Computed values

* CsLiSnBr4Cl2 (C2), -1% biaxial strain in the (001) plane: PBEsol frequency of the lowest Γ-point optical mode (negative values denote imaginary frequencies) 29.27 cm-1
* ZrIr2In (P4/mmm): HSE06 volume 17 A^3/atom
* In4GaAsSb4 (Imm2): PET-OMat-S (machine-learned potential) Hill shear modulus 20.29 GPa, Hill-averaged Young's modulus 51.96 GPa, ν_VRH 0.280, Vickers hardness predicted by an empirical model 3.064 GPa, isotropic aggregate VP 3.521 km s⁻¹, transverse sound velocity vt of the polycrystalline aggregate 1.945 km s⁻¹
* wurtzite indium arsenide (P6_3mc), uniaxial [0001] strain of -0.8%: SCAN0 calculated minimum direct band gap 1.378 eV; vs expt.: InAs (wurtzite, P63mc): band gap = 0.44 eV (nanostructure, 300 K, polarized photocurrent spectroscopy)
* HfZrSb (C2/c): HSE03 calculated energy band gap 0.0 eV
* AgSnGaF6 (P312), -3% equibiaxial strain in (11-20), other strain components zero: LDA strain energy 11.41 meV/atom, mean in-plane stress (negative in compression) -4.266 GPa
* Hf2PdAu (Fm-3m): HSE12s volume 19 A^3/atom
* potassium orthovanadate (Imm2): SG4 volume 20 A^3/atom; vs expt.: K3VO4 (I-42m): volume = 17.82 Å³/atom (diffraction)
* BePbSn2Te4 (P2/m): r2SCAN N(E) within ~0.2 eV of EF 0.085 states/eV per atom
* CsLaSe2 (R-3m): PET-OMAD-S (machine-learned potential) (remark: without LO-TO splitting) maximum zone-center phonon frequency (no LO-TO splitting) 139 cm-1
* Mg2Al2S3Te2 (P-3m1): HSE06+D3 lattice parameter a 3.929 Å, lattice parameter c 16.12 Å, ρ_calc 3.498 g cm⁻³, average nearest-neighbour interatomic distance 2.419 Å, shortest Al–neighbor distance in the first coordination shell 2.163 Å, maximum distance from Al to its first-shell neighbors 2.163 Å
* Nb3Au (Pm-3n), +3% biaxial strain in the (111) plane, other dimensions held: HSE06 calculated energy band gap 0.0 eV; vs expt.: unstrained Nb3Au (A15, Pm-3n): band gap = 0 eV (a metal, no gap)
* Ba2Zn4BiP3 (C222): r2SCAN volume 22 A^3/atom
* indium sulfide (Fddd): HSE06 calculated energy band gap 1.9 eV; vs expt.: In2S3 (beta, tetragonal, I41/amd): band gap = 2.0 eV (single crystal, optical absorption)
* Ba2LaAu (P4/mmm): r2SCAN in-plane ρ0 × λ (⊥ c) 14.08 10⁻¹⁶ Ω m², ρλ along the c-axis 17.73 10⁻¹⁶ Ω m²
* NbRh (P4/mmm), +3.6% [100]/[001] shear strain: r2SCAN average nearest-neighbour interatomic distance 2.752 Å, shortest Rh–neighbor distance in the first coordination shell 2.752 Å, maximum distance from Rh to its first-shell neighbors 2.850 Å